Benchmark for CaAu5 (F-43m)

Superconducting temperature. Calculations give 0.51 K with r2SCAN, by McMillan's formula, 0.52 K with r2SCAN, by Allen and Dynes formula, 0.12 K with PBEsol + spin-orbit coupling, 0.14 K with PBEsol + spin-orbit coupling, by McMillan's formula, 0.45 K with DFT (r2SCAN), 0.2 K with anisotropic Eliashberg theory in PBEsol, 0.14 K with PBEsol + spin-orbit coupling, by Allen and Dynes formula and 0.2 K with isotropic Eliashberg theory in PBEsol. Experiment gives 0.38 K (AuBe5 type).

Band gap. Calculations give 0.00 eV with r2SCAN-L, 0.00 eV with DFT (LDA), 0.00 eV with RPBE, 0.00 eV with vdW-DF, 0.00 eV with TPSS, 0.00 eV with DFT-PBEsol, 0.00 eV with HISS+SOC, 0.00 eV with HSE12s, 0.00 eV with DFT-PBE, 0.00 eV with r2SCAN+rVV10, 0.00 eV with hybrid DFT (HSE06), 0.00 eV with PBE+D3(BJ), 0.00 eV with DFT (r2SCAN) and 0.00 eV with SCAN. In the lab it is 0 eV (AuBe5 type, a metal, no gap).

Lattice constant a. Calculations give 7.794 Å with DFT (r2SCAN), 7.72 Å with DFT-PBEsol and 7.861 Å with DFT-PBE. Measurements give 7.747 Å (powder).